Calculated properties

DFT-r2SCAN gives the (102) facet of Hf3ZrN2 (Pm, #6) a surface energy σ of 2.29 J/m².

r2SCAN+rVV10 gives defect chalcopyrite MnGa2S4 a net magnetic moment μ of 0.00 μB/atom.

r2SCAN+rVV10 gives ilmenite-type MgTiO3 a highest principal lattice thermal conductivity (LTC) at 300 K from an r2SCAN phonon BTE calculation of 13.37 W m-1 K-1.

DFT-r2SCAN gives Zr8O3N4 (R-3m, #166) a ρ(300 K) for 8 nm × 8 nm wire from r2SCAN of 73.9 μΩ-cm.

DFT-r2SCAN gives PtSi2 (Pnnm) an average interband ε_2 from 800 to 2500 nm of 16.1, an average C_abs/V of a small sphere in water (λ = 700–1350 nm) of 8.2 μm² per μm³ and an average C_abs/V of a small sphere in water (λ = 400–700 nm) of 5.9 μm² per μm³.

DFT-r2SCAN gives Sc6SeS3 (P21/m) (remark: the magnetic order is undecided) a highest magnetic moment on any atom of 0.14 μB, a saturation magnetisation μ_0M_s of 0.04 T and an abs((N_↑ − N_↓)/(N_↑ + N_↓)) at E_F of 15 %.

DFT-r2SCAN gives Li7In2 (P-3m1, #164) a mass density of 2.79 g/cm3, a decomposition energy (negative if stable) of 8 meV/atom, a cohesive energy (E_coh) of 2.02 eV per atom and a density of states at the Fermi energy of 0.45 per eV per atom.

DFT-r2SCAN gives Th3OsSe2 (C2/m, #12) a shear modulus μ of 24 GPa and a Young's modulus E of 66 GPa.

r2SCAN's bands fitted to HSE06's (with spin-orbit coupling) predicts that CdSbP (C2, #5) (temperature: 600, bands: hse06, carriers: electrons, doping: 19) has a HSE06+SOC band gap of the bands used of 0.69 eV.

r2SCAN+rVV10 predicts that MnFeAl (P63/mmc, #194) has a mass density of 5.76 g/cm3, a decomposition energy (negative if stable) of 73 meV/atom, a cohesive energy (E_coh) of 4.20 eV per atom and a density of states at the Fermi energy of 0.29 per eV per atom.

DFT-r2SCAN gives Ta4NbGe3 (I4/mcm, #140) a mass density of 12.97 g/cm3, a decomposition energy (negative if stable) of 3 meV/atom, a cohesive energy (E_coh) of 6.68 eV per atom and a density of states at the Fermi energy of 0.39 per eV per atom.

DFT-r2SCAN predicts that Ti3C2As (P63/mmc, #194) has a bulk modulus of 203 GPa.

DFT-HSE06 predicts that BaCa2MgSi2O8 (P-3) has a volume per atom of 12.4 Å³/atom. Experimentally, it has a volume of 12.38 Å³/atom (diffraction).

Boltzmann equation in r2SCAN predicts that In3GaO6 (R-3, #148) has an off-diagonal share of the lattice thermal conductivity at 300 K from r2SCAN Boltzmann transport of 5.26 %, a max/min LTC anisotropy at 300 K (DFT-r2SCAN + BTE) of 1.19, a minimum principal component of κ_ph(300 K) from the BTE at the r²SCAN level of 10.47 W m-1 K-1, an average phonon broadening relative to mode frequency at 300 K from the BTE with the r2SCAN functional of 1.96 % and an average κ_L (r2SCAN, 300 K) of 11.79 W m-1 K-1.

DFT-HSE06 gives Ra2Si (Pnma) a volume per atom of 42.3 Å³/atom.

DFT-r2SCAN predicts that MgZnPtO4 (Imma, #74) has a computed bandgap of 1.36 eV.